{"compound": "O8 Rb1 S2 Sc1", "space_group": "P3̄, #147", "system": "start: r²SCAN", "method": "GW (G₀W₀@r2SCAN)", "calculated band gap [eV]": 8.71}
{"compound": "La1 Mn2 O6 Ta1", "space_group": "P2₁, #4", "method": "r2SCAN+U", "calculated band gap [eV]": 3.12}
{"compound": "Bi1 Cu1 F6", "space_group": "R3̄, #148", "method": "HSE06", "calculated band gap [eV]": 2.09}
{"compound": "P1 S4 Tl3", "space_group": "P1̄, #2", "method": "HSE06", "calculated band gap [eV]": 2.50, "experimental value": "P1 S4 Tl3 (Pnma): band gap 2.2 eV (from P K emission and absorption edges, error 0.3 eV, X-ray emission and absorption)"}
{"compound": "Bi1 Li1 Mg1", "space_group": "P6₃mc, #186", "method": "HSE06", "calculated band gap [eV]": 0.67, "experimental value": "Bi1 Li1 Mg1 (antifluorite type, F-43m): band gap 0.4 eV"}
{"compound": "Ca1 Cd1 Hf2 O6", "space_group": "Pmn2₁, #31", "method": "HSE06", "calculated band gap [eV]": 4.91}
{"compound": "TlGeTe2", "space_group": "C2/c", "method": "HSE06", "calculated band gap [eV]": 0.00}
{"compound": "Cu2 S3 Sn1", "space_group": "C222, #21", "method": "HSE06", "calculated band gap [eV]": 0.59}
{"compound": "Br4 Pd1 Pt1", "space_group": "P4₂/m, #84", "method": "HSE06", "calculated band gap [eV]": 1.97}
{"compound": "Cr1 F6 Fe1", "space_group": "R3̄, #148", "method": "r2SCAN+rVV10", "calculated band gap [eV]": 1.55}
{"compound": "Ag1 Au1 I2", "space_group": "P4₂/m, #84", "method": "HSE06", "calculated band gap [eV]": 3.53}
{"compound": "Au1 Rb2 Sb1", "space_group": "Cmcm, #63", "method": "HSE06", "calculated band gap [eV]": 1.68}
{"compound": "I2 Mn1", "space_group": "Pnnm, #58", "method": "r2SCAN+U", "calculated band gap [eV]": 2.91, "experimental value": "I2 Mn1 (P-3m1): band gap 4.4 eV (film, 1 layer, scanning tunnelling microscopy and spectroscopy)"}
{"compound": "Al1 Cl4 In1", "space_group": "Pnma, #62", "method": "DD-RSH-CAM with spin-orbit coupling", "calculated band gap [eV]": 6.07}
{"compound": "Br4 S1 W1", "space_group": "I4, #79", "method": "HSE06", "calculated band gap [eV]": 2.17}
{"compound": "Al1 Br1 Se1", "space_group": "Pnma, #62", "method": "HSE06+D3", "calculated band gap [eV]": 4.00}